Computed values

formula; space group; case; method; remark; result; measured
Rb4NaGeO3(NH)(NH2); P-1, #2; -; r2SCAN; -; "shear modulus 13 GPa; Young's modulus 33 GPa"; -
Be2CON2; Pmc21, #26; -; AFQMC on cohesion (with the RPA's size correction); -; "cohesive energy by AFQMC 5.88 eV per atom; share of the cohesive energy that comes from correlation 32 %"; -
manganese ruthenium antimonide MnRuSb2; Pnnm, #58; -; r2SCAN+rVV10; -; net moment 0.90 μB/atom; -
Magnéli phase V4O7; -; -; r2SCAN+U; not an altermagnet; "spin polarisation of a current along its best direction 0.00 %; largest altermagnetic splitting 0.00 eV; mean altermagnetic splitting 0.000 eV"; -
pyrochlore Sc2Si2O7; Fd-3m; -; r2SCAN; -; volume 9.1 Å³/atom; Sc2Si2O7 (C2/m): volume 11.47 Å³/atom (diffraction)
iron niobium selenide FeNb3Se8; P-3m1, #164; -; r2SCAN+rVV10; -; volume 22.1 Å³/atom; -
Fe3SnO5F3; Pm, #6; -; r2SCAN+U; -; energy of formation -2.05 eV/atom; -
Zr4CN3; Pm-3m, #221; -; r2SCAN; -; bulk modulus 256 GPa; -
sodium aluminum telluride NaAlTe2; P3121, #152; -; r2SCAN; -; computed band gap 2.53 eV; -
silver aluminum oxide AgAl3O5; P21/m, #11; -; r2SCAN; -; computed least direct gap 2.17 eV; -
Cd3InCr8AsSe3S12; Pm, #6; (001) surface; r2SCAN; may be polar; surface energy 0.77 J/m2; -
zirconium tin selenide Zr2SnSe6; P-31m, #162; -; r2SCAN+rVV10; -; energy of formation -1.13 eV/atom; -
Gd2Si2O7; P21/c; (010) surface; r2SCAN; -; surface energy 0.90 J/m2; -
bismuth aluminum oxide BiAl3O6; C2/c, #15; -; r2SCAN+rVV10; -; "density 5.78 g/cm³; energy above competing phases 70 meV/atom; cohesive energy 5.90 eV/atom"; -
zirconium aluminum carbide Zr5Al3C2; Cmcm, #63; -; r2SCAN; -; "density 5.38 g/cm³; energy above competing phases 60 meV/atom; cohesive energy 6.13 eV/atom; states at Fermi level 0.39 per eV per atom"; -
SbO2; P-1; (001) surface; r2SCAN; -; surface energy 0.45 J/m2; -
ScSb3Te6; P21/m; -; r2SCAN+rVV10; -; computed band gap 0.67 eV; -
Sc-Pd-Al compound ScPd2Al4; R-3m, #166; -; PBEsol; -; energy of formation -0.72 eV/atom; -
SiCO4; I-4, #82; -; PBE0; -; volume 10.5 Å³/atom; -
RuSiO6; P21/c, #14; -; r2SCAN+rVV10; -; "density 3.09 g/cm³; energy above competing phases 81 meV/atom; cohesive energy 5.12 eV/atom"; -
Co-Rh compound Co7Rh; Fm-3m, #225; -; r2SCAN; -; net moment 1.77 μB/atom; -
ZnMn3Te4; I-42m; -; r2SCAN+rVV10; -; "shear modulus 14 GPa; Young's modulus 38 GPa"; -
hafnium oxide HfO2; P-3m1, #164; treated as non-magnetic; r2SCAN; -; energy of formation -3.51 eV/atom; HfO2 (phase not stated): formation enthalpy -1120 kJ/mol (298 K)
palladium tantalum oxide PdTa2O7; C2221, #20; -; r2SCAN+rVV10; -; energy of formation -2.31 eV/atom; -
thallium cadmium gold sulfide TlCd2AuS4; I4/m, #87; -; r2SCAN; -; volume 23.8 Å³/atom; -
Pb3CdZn2O6(OH)6; P21/c, #14; -; HSE06; -; computed band gap 1.71 eV; -
Ge3N4; P-43m, #215; -; r2SCAN; -; "shear modulus 110 GPa; Young's modulus 273 GPa"; Ge3N4 (γ, spinel, Fd-3m): shear modulus 141 GPa (nanoindentation)
Co-Ni-Be compound CoNi3Be4; R3, #146; -; r2SCAN+DMFT at 600 K with a fixed double counting, paramagnetic; -; "paramagnet's gap by DMFT 0.0 eV; mass enhancement by DMFT 1.28; electronic heat capacity coefficient γ by DMFT, per formula unit 9.9 mJ/(mol K²); largest instantaneous local moment along one axis by DMFT 1.27 μB; paramagnet's largest lasting local moment along one axis by DMFT 0.16 μB"; -
Ga2GeSb; I-42d, #122; -; r2SCAN+rVV10; -; net moment 0.00 μB/atom; -
Ti-Co-Pd compound Ti5Co2Pd13; C2/m, #12; u: 7.9, double counting: fixed, bands: pbesol, kelvin: 600; PBEsol+DMFT at 600 K with U = 7.9 eV and a fixed double counting; -; magnetic ions' share of the states at the poorer edge of the gap by DMFT, taken as 0 if there is no gap or a wide band sets it 0.00 %; -
ZrB8; Cm; -; r2SCAN; -; "density 4.00 g/cm³; energy above competing phases 98 meV/atom; cohesive energy 6.39 eV/atom; states at Fermi level 0.12 per eV per atom"; -
manganese titanium oxide Mn2TiO6; P42/mnm, #136; -; r2SCAN; -; volume 9.6 Å³/atom; -